Calculated properties

Within r2SCAN+rVV10, Nb3Te2 (niobium telluride) (space group I4/mmm) is found to have a volume of 22.6 Å³ per atom.
BiO2 (bismuth oxide) (space group C2/c) was studied in r2SCAN meta-GGA, where its volume equals 14.3 Å³ per atom. In experiments on BiO2 (C2/c), the volume is 13.98 Å³/atom (diffraction).
Within r2SCAN meta-GGA, RuCu2Zn5 intermetallic (space group I4/mmm) is found to have a volume of 12.9 Å³ per atom.
Within r2SCAN meta-GGA, MnCo5Al4 intermetallic (space group P4/mmm) is found to have a volume of 11.4 Å³ per atom.
Within HSEsol, AlGeO3 (space group P-31m) is found to have a volume of 11.4 Å³ per atom.
Within r2SCAN meta-GGA, TaRuAs (tantalum ruthenium arsenide) (space group Pnma) is found to have a volume of 15.2 Å³ per atom.
Ba4Ta2O9 (barium tantalum oxide) (space group C2/c) was studied in HSE06 hybrid DFT, where its volume equals 16.7 Å³ per atom. In the lab, Ba4Ta2O9 (P63/m) shows a volume of 17.83 Å³/atom (diffraction).
NaSrAs (sodium strontium arsenide) (space group P-62m) was studied in HSE06 hybrid DFT, where its volume equals 27.1 Å³ per atom. In the lab, it shows a volume of 27.04 Å³/atom (diffraction).
Within B3LYP, InP (indium phosphide) is found to have a volume of 26.8 Å³ per atom. When it is measured, the volume is 25.03 Å³/atom (diffraction).
Within r2SCAN+rVV10, LiMgPtSn intermetallic (space group F-43m) is found to have a volume of 16.5 Å³ per atom. As measured, LiMgPtSn (F-43m) has a volume of 16.36 Å³/atom (diffraction).
Mn8Ge (manganese germanide) (space group Fmmm) was studied in r2SCAN meta-GGA, where its volume equals 14.8 Å³ per atom.
Mg2PbN (space group P-3m1) was studied in r2SCAN meta-GGA, where its volume equals 17.8 Å³ per atom.